Computed values

KAl2Bi (space group Cmcm), no spin by r²SCAN → volume 29 Å³ per atom
SrLa2MnO6 (space group C2) by r2SCAN+U → volume 15 Å³ per atom
Ag₂Cu₂O₂(SeO₃) (space group P1̄) by r2SCAN+rVV10 → volume 13 Å³ per atom
chalcopyrite-type zinc tin diphosphide by r2SCAN+rVV10 → volume 22 Å³ per atom
Y₂WN₄ (space group I4/mmm) by r²SCAN → volume 13 Å³ per atom
YAl₃S₆ (space group P2₁/c) by r2SCAN+rVV10 → volume 18 Å³ per atom
LiAlTiO₄ (space group Imma) by r²SCAN → volume 10 Å³ per atom
CuGe₂O₅ (space group Pmma) by r2SCAN+rVV10 → volume 13 Å³ per atom
Cr₂WO₇ (space group Cm) by r²SCAN → volume 12 Å³ per atom
Sr₂MoO₄ (space group I4/mmm) by r2SCAN+U → volume 14 Å³ per atom
Lu₂CuO₄ (space group I4/mmm) by HSE06 → volume 12 Å³ per atom
CoSe (cobalt monoselenide) (space group P4₂/mnm) by r2SCAN+rVV10 → volume 22 Å³ per atom; vs experiment: CoSe (P63/mmc): volume = 15.12 Å³/atom (diffraction)
Ti3GaN (space group Pm-3m) by r²SCAN → volume 14 Å³ per atom
RuV2O7 (space group Imma) by r2SCAN+rVV10 → volume 15 Å³ per atom
ScTi3N5 (space group Cm) by r²SCAN → volume 11 Å³ per atom
In₄WO₅ (space group P1̄) by r²SCAN → volume 18 Å³ per atom
AgScSe₂ (space group P3m1), nonmagnetic calculation by r2SCAN+rVV10 → volume 23 Å³ per atom
MoN2 (space group P63/mmc) by r²SCAN → volume 9 Å³ per atom
Ba₂CuO₂(BO₃) (space group I4̄2m) by r²SCAN → volume 14 Å³ per atom
Na₄AlNH₄ (space group Imm2) by r2SCAN+rVV10 → volume 13 Å³ per atom
Zr₂Nb₄Mn₁₂Ga₉C₉ (space group C2/m) by PBEsol → volume 11 Å³ per atom
V4SiO6 (space group Pnma) by r2SCAN+U → volume 10 Å³ per atom
CrRuSbO₇ (space group C222₁) by r2SCAN+U+rVV10 → volume 11 Å³ per atom
ZrSnGe (space group P21/m) by r²SCAN → volume 24 Å³ per atom
Cu₃Si₂Bi₃ (space group P6₃/mmc) by r2SCAN+rVV10 → volume 20 Å³ per atom
Cu9Si12CO32F6 (space group P-1) by r2SCAN+U+rVV10 → volume 12 Å³ per atom
Al₂Hf₃N₅ (space group R3m) by r²SCAN → volume 11 Å³ per atom
Ag₂HfGeO₅ (space group Pna2₁) by r2SCAN+rVV10 → volume 14 Å³ per atom
YCuNiS4 (space group Pc) by r2SCAN+rVV10 → volume 17 Å³ per atom
CrIrO₅ (space group C2) by r²SCAN → volume 10 Å³ per atom
Zr₂Nb(SO₄)₄F₅ (space group P1), nonmagnetic calculation by r²SCAN → volume 15 Å³ per atom
LaYIn₄ (space group P6/mmm) by r²SCAN → volume 27 Å³ per atom